First-principles data

When Ru4SiGe3 in R3 (on the lattice of Co4SiGe3) is calculated with PBEsol, the B0 is 470 GPa. When orthorhombic SnGeSi2O8 in No. 44 is calculated with r2SCAN, the direction-averaged hole mass mh (harmonic mean) is 1.359 m0. When cubic Ti in No. 229 is calculated with LDA, the atomic volume is 15.9 Å³ per atom. Measurements on it find a volume of 17.68 Å³/atom (298 K, diffraction). We ran PBE on GaAlN2 in Cm and found that its electron effective mass is 0.23 m0. We ran PET-OMat-S (machine-learned potential) on trigonal HfKCsF6 in No. 156 ((0001) biaxial strain, ε = -2.4%) and found that its atomic volume is 18.6 Å³ per atom. We ran PBE on tetragonal CrN in No. 139 (at a pressure of 10 GPa) and found that its calculated bandgap is 0.00 eV. When an isolated sheet of WS2 (biaxially strained in plane by +0.75%) is calculated with Stillinger-Weber (force field) (remark: without LO-TO splitting), the highest Γ-point phonon frequency is 487 cm-1. We ran PW91 on monoclinic Ti3HfO8 in No. 8 ((100) biaxial strain, ε = -1%) (remark: doubtful) and found that its electron effective mass is 2.18 m0. We ran PBEsol on tetragonal SrAg4Se2I2 in No. 123 and found that its lowest zone-center optical phonon frequency (negative if imaginary) is -47.55 cm-1. When orthorhombic TiSnPb2O6 in No. 38 is calculated with PBEsol, the maximum first-shell bond length around titanium is 2.263 angstrom. We ran HSE06@PBE on cubic BSb in No. 216 and found that its calculated bandgap is 1.25 eV. We ran RPBE on Ta2W3 in Fmmm and found that its near-Fermi-level density of states (DOS, window half-width ≈ 0.2 eV) is 0.567 states/eV per atom. We ran PBE on monoclinic Y2GeSiO7 in No. 8 ((010) biaxial strain, ε = +1%) and found that its electron effective mass is 0.48 m0. We ran HSE06 on orthorhombic SnC2O6 in No. 21 and found that its calculated direct band gap is 4.230 eV. We ran AM05 on tetragonal SnLi2Br4Cl2 in No. 139 (remark: without LO-TO splitting) and found that its highest Γ-point phonon frequency is 309 cm-1. When orthorhombic GaNi2Sb in No. 31 ((001) biaxial strain, ε = +3.6%) is calculated with PET-MAD-S 1.6 (machine-learned potential), the E(ε) − E(0) is 9.545 meV per atom and the direction-averaged in-plane stress σip (positive for tension) is 2.226 GPa. We ran PBEsol on orthorhombic SnSi2C3 in No. 44 and found that its cell length a is 3.220 angstrom, its b-axis length is 9.702 angstrom, its lattice constant c is 4.587 angstrom, its density ρ is 4.889 g/cm³ and its average nearest-neighbour interatomic distance is 1.923 angstrom. We ran LDA on a sheet of Mo2SeS3 (+0.8% biaxial strain in its plane) and found that its lowest zone-center optical phonon frequency (negative if imaginary) is 138.0 cm-1. When Li3Ti2SbO6 in C2/m is calculated with MACE-MPA-0 (machine-learned potential) (remark: doubtful: it relaxed to a cell whose proportions differ from the given one's by over 8%; without LO-TO splitting), the highest Γ-point phonon frequency is 500 cm-1. We ran r2SCAN on monoclinic PtSn2ZrSe8 in No. 12 (+1.5% shear deformation between [001] and [010]) and found that its E(ε) − E(0) is 0.295 meV per atom and its shearing stress (τ) is 0.238 GPa. When rutile VO2 is calculated with PBE, the near-Fermi-level density of states (DOS, window half-width ≈ 0.2 eV) is 0.513 states/eV per atom, the spin polarisation of the electronic states near the Fermi level is 96.63 % and the largest local magnetic moment (spin contribution) is 1.051 μB. When ideal β-cristobalite GeO2 is calculated with r2SCAN, the electron effective mass is 0.34 m0. When monoclinic Ge5Si7 in No. 8 is calculated with HSE06, the calculated bandgap is 1.09 eV. We ran revPBE on HgZnSTe in P3m1 and found that its ΔHf is -0.38 eV per atom.